formula & symmetry & case & experiment & method & remark & result \\
\hline
BaSr3Au4Sn2 & C2 & - & - & DFT-r2SCAN & - & cell volume per atom 28.2 Å³ per atom \\
Li$_{3}$As & P6$_{3}$/mmc, No. 194 & - & volume = 16.27 Å³/atom (diffraction) & DFT-PBEsol & - & cell volume per atom 15.7 Å³ per atom \\
zinc blende CdTe & F-43m, No. 216 & [001]–[110] shear strain: +4.5% & - & DFT (LDA) & - & strain energy E$_{s}$ 4.361 meV/atom; shear stress τ 0.951 GPa \\
Hf3S4Te2 & C2/m & - & - & HSE06+D3(BJ) & - & lowest Γ-point phonon frequency excluding acoustic modes (imaginary reported as negative) 38.95 cm^-1 \\
AlS & Fmm2 & - & - & SevenNet-l3i5+D3(BJ) (machine-learned potential) & - & cell volume per atom 21.3 Å³ per atom \\
TlRuBa$_{2}$O$_{6}$ & Fm-3m, No. 225 & constrained to the Ba$_{2}$RuAlO$_{6}$ lattice & - & DFT-HSE06 & - & lowest Γ-point phonon frequency excluding acoustic modes (imaginary reported as negative) -114.2 cm^-1 \\
BaSi$_{2}$ & P6/mmm, No. 191 & uniaxial strain ε = +0.5% along [11-20] & - & DFT-PBEsol & - & lowest Γ-point phonon frequency excluding acoustic modes (imaginary reported as negative) -78.95 cm^-1 \\
Au$_{4}$Rh$_{5}$ & I4/mmm, No. 139 & - & - & DFT-r2SCAN & - & formation energy from the elements 0.19 eV atom⁻¹ \\
Cu$_{2}$CdGeTeSe$_{3}$ & Cm, No. 8 & - & - & DFT-HSE06 & - & theoretical smallest valence-to-conduction band gap at the same k-point 0.813 eV; reciprocal of the direction-averaged inverse hole effective mass 0.236 m_0 \\
IrTi$_{3}$TaHf & R3m, No. 160 & - & - & HISS & - & cell volume per atom 17.3 Å³ per atom \\
ordered Sr$_{0.5}$Ca$_{0.5}$S$_{3}$ & P-4, No. 81 & - & - & r2SCAN+D3(BJ) & - & cell volume per atom 21.0 Å³ per atom \\
AgAuZr$_{2}$ & Pmm2, No. 25 & - & - & DFT-PBEsol & - & formation energy from the elements -0.31 eV atom⁻¹ \\
CsSnCl3 & Pnma & - & - & r2SCAN+D3(BJ) & doubtful: it includes the strain energy of another functional's geometry & formation energy from the elements -1.70 eV atom⁻¹ \\
YAlO3 & P63cm & - & YAlO3 (perovskite, Pnma): formation enthalpy = -1813.4 kJ/mol, or -3.7589 eV/atom (298 K) & r2SCAN+D3(BJ)-ATM & doubtful: it includes the strain energy of another functional's geometry & formation energy from the elements -3.58 eV atom⁻¹ \\
NiAs-type TiSe & - & - & volume = 17.06 Å³/atom (diffraction) & r2SCAN+rVV10 & - & cell volume per atom 17.0 Å³ per atom \\
Zn$_{3}$Mg$_{3}$Te$_{5}$Se & Cm, No. 8 & - & - & r2SCAN+rVV10 & - & D$_{calc}$ 4.696 g/cm³; nearest-neighbor distance averaged over all atoms 2.618 angstrom; lattice constant a 7.421 angstrom; unit-cell edge length b 11.93 angstrom; c-axis length 8.365 angstrom; conventional-cell β 109.7 deg \\
AgCaSCl & R-3m, No. 166 & - & - & r2SCAN+D3(BJ) & - & reciprocal of the direction-averaged inverse hole effective mass 1.038 m_0 \\
CuYTe$_{2}$ & Cm, No. 8 & - & - & BLYP & - & cell volume per atom 30.9 Å³ per atom \\
La4Sb3As & Pm-3m & - & - & DFT-PBEsol & - & cell volume per atom 32.3 Å³ per atom \\
Be$_{3}$N$_{2}$ & P6$_{3}$/mmc, No. 194 & +2.4% biaxial strain parallel to (0001), zero out-of-plane strain & - & TM & - & strain energy E$_{s}$ 13.73 meV/atom; average in-plane normal stress (+ tensile, − compressive) 13.12 GPa \\
Al$_{3}$Ga$_{3}$Sb$_{5}$As & P3m1, No. 156 & - & - & rSCAN & - & reciprocal of the direction-averaged inverse hole effective mass 0.147 m_0 \\
ordered RhSn$_{1.5}$Ge$_{0.5}$ & Fmm2, No. 42 & - & - & DFT-PBEsol & - & formation energy from the elements -0.41 eV atom⁻¹ \\
La2S2Se & Immm & - & - & optB88-vdW & - & cell volume per atom 33.6 Å³ per atom \\
SnCd & Pm-3m, No. 221 & - & - & DFT-r2SCAN & - & D$_{calc}$ 7.609 g/cm³; nearest-neighbor distance averaged over all atoms 3.200 angstrom; lattice constant a 3.695 angstrom; mean bond length between the Cd site and its 8 nearest neighbours 3.200 angstrom \\